Calculated properties

We ran r2SCAN+D4 on BiAlTe (R3̄m) and found that its ρ is 5.80 g/cm3 and its signed distance to the hull of all other phases (positive above) is 45 meV per atom.
When KScOsO₆ (F4̄3m) is calculated with r2SCAN meta-GGA, the high-frequency dielectric constant is 6.17, the wavenumber of the softest optical phonon is 106 cm-1, the top of the phonon spectrum at Γ with the LO–TO correction applied is 913 cm-1, the largest principal refractive index is 2.48 and the largest principal value of Z*(Sc) is 6.71 e.
We ran r2SCAN meta-GGA on scheelite-type NaLaMo₂O₈ (I4̄) and found that its ω_max(Γ) without LO-TO splitting is 904 cm-1, its wavenumber of the most intense Raman band in the 120–400 cm⁻¹ region is 318 cm-1, its scattering efficiency S of the strongest band at Raman shifts from 120 to 400 cm⁻¹ is 187.0 10⁻⁹ per cm and steradian, its total Raman scattering efficiency in the 120–400 cm⁻¹ range (excluding LO modes) is 609.4 10⁻⁹ per cm and steradian and its fraction of the full spectrum's integrated Raman intensity due to the strongest line from 120 to 400 cm⁻¹ is 14 %.
When zirconium monophosphide (Fm3̄m) is calculated with r2SCAN+rVV10, the ρ is 5.52 g/cm3, the signed distance to the hull of all other phases (positive above) is 43 meV per atom, the energy of cohesion is 6.29 eV atom⁻¹ and the total DOS at the Fermi energy is 0.45 per eV per atom. In the lab, it shows a density of 5.43 g/cm³ (α, X-ray).
We ran r2SCAN meta-GGA on aluminum phosphite (P6₃/m) and found that its net spin moment is 0.0 μ_B/atom.
When lithium aluminum selenide (Pna2₁) is calculated with HSE06 hybrid DFT, the theoretical bandgap energy is 4.2 eV. Experiment gives it a band gap of 3.6 eV (powder, optical band gap).
When barium tantalum oxynitride (Pmc2₁) is calculated with at 0 K, PBEsol, the maximum r_ij^S is 51.02 pm/V, the largest product of refractive index cubed and clamped Pockels coefficient is 1170.1 pm/V and the largest clamped electro-optic figure of merit n³r/ε with ε along the field is 21.77 pm/V.
When ThBe2H2 (Pmna) is calculated with r2SCAN meta-GGA, the ρ is 7.44 g/cm3, the signed distance to the hull of all other phases (positive above) is 88 meV per atom, the energy of cohesion is 3.95 eV atom⁻¹ and the total DOS at the Fermi energy is 0.13 per eV per atom.